Calculated properties

When InGa4PAs4 (R3m) is calculated with PET-MAD-S 1.6 (machine-learned potential), the volume is 23.4 Å³ per atom.
We ran MACE-MPA-0 (machine-learned potential) on MoO2 (molybdenum(IV) oxide) (Pa-3) and found that its volume is 11.3 Å³ per atom. As measured, MoO2 (P21/c) has a volume of 10.96 Å³/atom (diffraction).
We ran PET-OMat-S (machine-learned potential) on K2Pt4SeS5 (Cm) and found that its volume is 24.4 Å³ per atom.
When In2H2FBr3 (P3m1) is calculated with HSE06+D3, the volume is 18.8 Å³ per atom.
When ZrTi3O8 (Pm) is calculated with rigid-ion Morse (force field), the volume is 12.0 Å³ per atom.
We ran DFT (PBEsol) on Mo4SiC2P (P-6m2) and found that its volume is 12.5 Å³ per atom.
We ran SG4 on Ag8Li (P-3m1) and found that its volume is 16.5 Å³ per atom.
We ran DFT (r2SCAN) on Nb5Ir4Pd (P4/mmm) (+1% uniaxial strain along [001]) and found that its volume is 16.0 Å³ per atom.
When C8H4N2S2 (P21/c) is calculated with r2SCAN+D4, the volume is 11.6 Å³ per atom. Experimentally, C8H4N2S2 (P21/c) has a volume of 11.69 Å³/atom (153 K, diffraction).
When HfOI2 (R3m) (at 1 GPa) is calculated with PET-OMAD-S+D3(BJ) (machine-learned potential), the volume is 21.8 Å³ per atom.
We ran rev-vdW-DF2 on ZrTaMo2S8 (Pmm2) (+1% biaxial strain in the (010) plane) and found that its volume is 19.4 Å³ per atom.
When InGa6P3As4 (R3m) (+3% biaxial strain in the (0001) plane) is calculated with DFT (r2SCAN), the volume is 23.5 Å³ per atom.
We ran hybrid DFT (HSE06) on Mn2Ni4PtPd (Pmmm) (+2.25% biaxial strain in the (001) plane) and found that its volume is 13.4 Å³ per atom.
We ran DFT (PBEsol) on Ba5YC6 (C2/m) (at 1 GPa) and found that its volume is 21.7 Å³ per atom.
When alpha-bismuth sesquioxide (+4.5% biaxial strain in the (001) plane) is calculated with SevenNet-l3i5 (machine-learned potential), the volume is 18.3 Å³ per atom. In experiments on unstrained Bi2O3 (P21/c), the volume is 16.47 Å³/atom (diffraction).
We ran DFT (r2SCAN) on Ni2CuSe6 (C2/m) (remark: doubtful: it relaxed to a cell whose proportions differ from the given one's by over 8%) and found that its volume is 19.0 Å³ per atom.
When Sc5CuSe6S2 (R3m) is calculated with DFT (PBEsol), the volume is 22.7 Å³ per atom.
We ran DFT (PBEsol) on InTa3Bi5 (P6/mmm) and found that its volume is 27.9 Å³ per atom.
We ran DFT (r2SCAN) on MgHg3S4 (R3m) and found that its volume is 25.2 Å³ per atom.
When AgAuS (P21/m) is calculated with PET-OMat-S+D3(BJ) (machine-learned potential), the volume is 21.8 Å³ per atom.
We ran CHGNet 0.3.0 (machine-learned potential) on Sr2NiWO6 (strontium nickel tungstate) (I4/m) (+1% uniaxial strain along [001]) and found that its volume is 12.8 Å³ per atom. When unstrained Sr2NiWO6 (I4/m) is measured, the volume is 12.22 Å³/atom (diffraction).
When Pb3AsClBr2 (P4/mmm) is calculated with DFT (LDA), the volume is 30.9 Å³ per atom.
We ran hybrid DFT (HSE06) on Bi2WO6 (bismuth tungsten oxide) (Aea2) (-1.5% biaxial strain in the (001) plane) and found that its volume is 13.8 Å³ per atom. In the lab, unstrained Bi2WO6 (Pca21) shows a volume of 13.53 Å³/atom (296 K, diffraction).
We ran DFT (PBEsol) on FeTi2S4 (C2/m) (at 2 GPa) and found that its volume is 14.4 Å³ per atom.